With PBEsol, we obtain for La$_3$YSc$_4$Sb$_4$ in I4mm (applied [001]–[100] shear of +3.6%) (remark: without LO-TO splitting) a highest-frequency Γ mode without LO–TO splitting of 239 1/cm.
With r2SCAN+D3(BJ), we obtain for wurtzite BeSe in P63mc a total energy per atom referenced to the zinc-blende (B3) structure of 7.53 meV/atom.
With LDA, we obtain for Sr$_2$IrRhN$_2$ in Pmmm a heat of formation of -0.8 eV/atom.
Calculations on ScPd$_2$Au in P4/mmm with r²SCAN yield a ρ$_{calc}$ of 11.64 g cm⁻³, an average nearest-neighbor distance ⟨d$_{NN}$⟩ of 2.821 Å, an a-axis length of 4.081 Å, a lattice parameter c of 3.896 Å and a ⟨d$_{NN}$⟩ (Au site, 12-fold coordination) of 2.843 Å.
Calculations on SnPbGe$_2$Te$_6$ in P312 (-1% isotropic strain within the (0001) plane) with r2SCAN+rVV10 yield an electronic density of states near the Fermi level (within about 0.2 eV) of 0.288 states/eV per atom, a strain energy E$_s$ of 1.580 meV/atom and an average in-plane stress (tensile positive) of -0.768 GPa.
Calculations on YCd2PO6 in R-3 with DD-r2SCANH yield a computed lowest direct bandgap of 4.594 eV.
Calculations on Ti3RuCu4 in P4/mmm with r²SCAN yield a heat of formation of -0.3 eV/atom.
Calculations on Al$_8$P$_7$As in F$\bar{4}$3m with r²SCAN yield a direction-averaged hole mass m$_h$ (harmonic mean) of 0.346 mₑ.
With SevenNet-l3i5 (machine-learned potential), we obtain for ScIrCo4 in F-43m a modulus of rigidity (Hill average) of 71.82 GPa, an E$_{Hill}$ of 188.3 GPa, a stiffness matrix element C11 of 262.9 GPa, a stiffness matrix element C12 of 117.3 GPa, a stiffness matrix element C44 of 71.20 GPa and a ν$_H$ of 0.311.
With PBEsol, we obtain for WMoIrCo in Pmmm (fixed WMoIrPt cell) (remark: without LO-TO splitting) a highest-frequency Γ mode without LO–TO splitting of 193 1/cm.
Calculations on Ga$_5$P$_3$Sb$_2$ in I$\bar{4}$m2 with PET-OMAD-S (machine-learned potential) yield a bulk elastic modulus of 65 GPa.
Calculations on KGdTe2 in R-3m (+1.6% uniaxial strain along [0001]) with HSE06 (remark: without LO-TO splitting) yield a highest-frequency Γ mode without LO–TO splitting of 150 1/cm.
With PBEsol, we obtain for Nb$_2$CN in Pmmn a heat of formation of -0.9 eV/atom.
With HSE06, we obtain for CoMn in P4/mmm an electronic density of states near the Fermi level (within about 0.4 eV) of 0.308 states/eV per atom, a spin polarisation in the vicinity of the Fermi level of -32.70 % and a maximum local spin moment of 4.326 μB.
With HISS+SOC, we obtain for LaCu$_2$InO$_4$ in P$\bar{3}$m1 an electron band mass of 0.50 mₑ.
With HSE06, we obtain for SrAl$_2$S$_2$Se$_2$ in Cccm a computed lowest direct bandgap of 4.416 eV.
Calculations on CdHgZn$_2$Se$_4$ in P3m1 (applied [11$\bar{2}$0]–[1$\bar{1}$00] shear of +6.75%) with PET-OMAD-S (machine-learned potential) yield a softest optical mode frequency at q = 0 (negative if unstable) of 20.19 1/cm.
Experimentally, AgInS2 (I-42d) has a band gap of 1.87 eV (300 K). With GAM, we obtain for chalcopyrite silver indium sulfide a computed band gap of 0.9 eV.
Calculations on CoMn$_3$Ni$_4$ in P4/mmm with LDA (remark: not the ground state) yield a net magnetic moment μ of 0.8 μ_B/atom.
With DD-r2SCANH, we obtain for ScAgSe2 in P-421m a computed band gap of 1.3 eV.
With r²SCAN, we obtain for LuSbTe in I4/mmm a stiffness matrix element C44 of 26.69 GPa, a ν$_H$ of 0.273, a polycrystalline P-wave velocity of 3.662 km s⁻¹, a speed of sound (shear waves, polycrystal) of 2.046 km s⁻¹ and an elastic-constant Debye temperature T$_D$ of 225.0 K.
Calculations on RbKI$_2$O$_6$ in Pm with r²SCAN yield a direction-averaged hole mass m$_h$ (harmonic mean) of 0.666 mₑ.
Calculations on HfPtSi in Pnma with rSCAN (remark: doubtful: it includes the strain energy of another functional's geometry) yield a heat of formation of -1.2 eV/atom.
Experimentally, HfO2 (P21/c) has a volume of 11.53 Å³/atom (diffraction). With PBEsol, we obtain for hafnium oxide (HfO$_2$) in C2/m a V/N of 14 Å3/atom.
Calculations on BaSrMg4 in Imm2 with PBEsol yield an electronic density of states near the Fermi level (within about 0.2 eV) of 0.903 states/eV per atom, a modulus of rigidity (Hill average) of 9.57 GPa, an E$_{Hill}$ of 25.16 GPa, an intraband plasma frequency ω$_p$ (isotropic average) of 3.238 eV, a mean ρ$_0$ × λ over crystal directions of 21.50 10⁻¹⁶ Ω m² and a ν$_H$ of 0.315.
With HISS, we obtain for VCuZn$_6$ in P4/mmm a softest optical mode frequency at q = 0 (negative if unstable) of 103.6 1/cm.
With r²SCAN, we obtain for K2NiF4-type dicalcium silicate (+0.8% [110] uniaxial strain) a computed band gap of 5.0 eV.
Calculations on HfZr$_4$S$_3$Se$_7$ in P3m1 with vdW-DF2 yield a computed lowest direct bandgap of 0.899 eV.
Calculations on gamma-TiCu in P4/nmm (+2.4% isotropic strain within the (100) plane) with PET-OMAD-S (machine-learned potential) yield a softest optical mode frequency at q = 0 (negative if unstable) of 171.3 1/cm.
With r²SCAN, we obtain for SrPtZn in P4/nmm a ρλ along the c-axis of 75.55 10⁻¹⁶ Ω m².
Calculations on MnSeF in P3m1 with HSEsol yield a net magnetic moment μ of 1.3 μ_B/atom.
Calculations on Ti2S3Te in P3m1 with rVV10 yield a bulk elastic modulus of 37 GPa.